We ran GGA-PBEsol on Nb₁₂TiTa₂ (I4/m, no. 87) (-1.5% uniaxial deformation along [001]) and found that its volume is 17 Å³/atom.

We ran GGA-PBEsol on WHg₃N₄ (I4̄2m, no. 121) (-2% uniaxial deformation along [001]) and found that its volume is 16 Å³/atom.

We ran r²SCAN on AlV₄B₅ (Amm2, no. 38) and found that its volume is 9 Å³/atom.

We ran r²SCAN on GaIr₄Sc₅ (P4/mmm, no. 123) and found that its volume is 17 Å³/atom.

When Cd₃SnSe₄ (Fmmm, no. 69) is calculated with GGA-PBEsol, the volume is 23 Å³/atom.

We ran PET-MAD-S 1.6+D3(BJ) (machine-learned potential) on Al₂Mg₃SiO₈ (Cm, no. 8) (+0.5% biaxial strain parallel to (010)) and found that its volume is 10 Å³/atom.

In the lab, unstrained Pd (Fm-3m) shows a volume of 14.75 Å³/atom (diffraction). We ran PET-MAD-S 1.6 (machine-learned potential) on fcc Pd (-0.75% biaxial strain parallel to (111)) and found that its volume is 15 Å³/atom.

We ran optPBE-vdW on RePd5 (Cmmm) and found that its volume is 15 Å³/atom.

When HgAu₂SiSSe₃ (Cm, no. 8) is calculated with HSE (remark: doubtful: it relaxed to a cell whose proportions differ from the given one's by over 8%), the volume is 26 Å³/atom.

We ran GGA-PBEsol on Ga₃InSb₃As (R3m, no. 160) (-2% uniaxial deformation along [112̄0]) and found that its volume is 28 Å³/atom.

When AuPdSb₂ (P3̄m1, no. 164) (under an applied pressure of 2 GPa) is calculated with OFR2, the volume is 21 Å³/atom.

We ran PET-OMAD-S+D3(BJ) (machine-learned potential) on ZrIn₄Te₄ (P1̄, no. 2) and found that its volume is 28 Å³/atom.

When AlPb₄Ca₅ (P4/mmm, no. 123) is calculated with DFT-LDA, the volume is 27 Å³/atom.

When InZnPO (Pmc2₁, no. 26) (-1.5% uniaxial deformation along [100]) is calculated with CHGNet 0.3.0 (machine-learned potential) (remark: doubtful: it relaxed to a cell whose proportions differ from the given one's by over 8%), the volume is 19 Å³/atom.

When ordered Hg₀.₅Mg₀.₅Te (R3m, no. 160) is calculated with DFT-LDA, the volume is 33 Å³/atom.

In the lab, unstrained SnNiCu2 (Fm-3m) shows a volume of 13.26 Å³/atom (diffraction). When SnNiCu₂ (P4/mmm, no. 123) (-4.5% uniaxial deformation along [110]) is calculated with CHGNet 0.3.0 (machine-learned potential), the volume is 14 Å³/atom.